Computed values

hexagonal MoP ((0001) biaxial strain, ε = -2%) was studied in revPBE, where its average DOS within approximately ±0.2 eV of the Fermi level equals 0.374 states/eV per atom, its average Fermi velocity equals 6.403 10⁵ m/s, its strain energy per atom equals 13.27 meV atom⁻¹ and its average in-plane stress (σxx + σyy)/2 (tensile > 0) equals -7.457 GPa.
Within PBEsol, LiAlH4 (I41/a) (+2% uniaxial strain along [001]) is found to have an electron effective mass m* of 0.49 m_0.
W₃MoSe₆Te₂ (P3m1) ((0001) biaxial strain, ε = -0.75%) was studied in LDA, where its computed minimum direct energy gap equals 1.282 eV.
Within PBE, NaCa₂LaTi₄O₁₂ (P4̄2m) ((100) biaxial strain, ε = -0.8%) is found to have a volume of 11.5 Å^3/atom.
Co₂Ni₂VSi₃ (Pm) was studied in PBE, where its average DOS within approximately ±0.2 eV of the Fermi level equals 0.505 states/eV per atom.
Within r²SCAN, ordered Sc₀.₇₅In₀.₂₅N (Cmmm) (+2% uniaxial deformation along [001]) is found to have a computed minimum direct energy gap of 1.107 eV.
Within PET-OMat-S+D3(BJ) (machine-learned potential), Li₂TaNbO₆ (R3̄) (external pressure of 4 GPa) is found to have a volume of 10.4 Å^3/atom.
Sr₆N₂BiSb (Fm3̄m) was studied in PBE, where its heat of formation equals -0.90 eV per atom.
B₂NAs (C2/m) was studied in PET-MAD-S 1.6 (machine-learned potential) (remark: doubtful: it includes the strain energy of another functional's geometry), where its heat of formation equals -0.04 eV per atom.
Within r²SCAN, Hf₂SnGeO₈ (Immm) ((100) biaxial strain, ε = -0.5%) is found to have a maximum first-shell bond length around hafnium of 2.087 Å and a lattice strain perpendicular to the (100) planes of 0.320 %.
Within PET-OMAD-S (machine-learned potential), AlGa₅P₆ (Cm) ((100) biaxial strain, ε = -1%) is found to have a volume of 19.9 Å^3/atom.
Sn (Imma) ((001) biaxial strain, ε = -3%) was studied in PBEsol (remark: doubtful), where its strain energy per atom equals 22.65 meV atom⁻¹.
In experiments on CsMnCl3 (R-3m), the volume is 27.94 Å³/atom (diffraction). Within MACE-MPA-0 (machine-learned potential), CsMnCl3 (R-3m) (remark: not the ground state) is found to have a volume of 29.3 Å^3/atom.
Within PBE, Pb₂ZrTiO₆ (Pmm2) ((010) biaxial strain, ε = +1.2%) (remark: doubtful) is found to have a directionally averaged hole effective mass (harmonic mean) of 0.587 m_0.
Within LDA, GaAl₃As₃Sb (Cm) (strained +1.5% in shear between [001] and [010]) is found to have a mean nearest-neighbour distance of 2.457 Å, a shortest As–neighbor distance in the first coordination shell of 2.420 Å and a maximum first-shell bond length around arsenic of 2.482 Å.
Within PBE, NaMgSb (P4/nmm) ((001) biaxial strain, ε = -3.6%) is found to have a lattice strain perpendicular to the (001) planes of 2.075 %.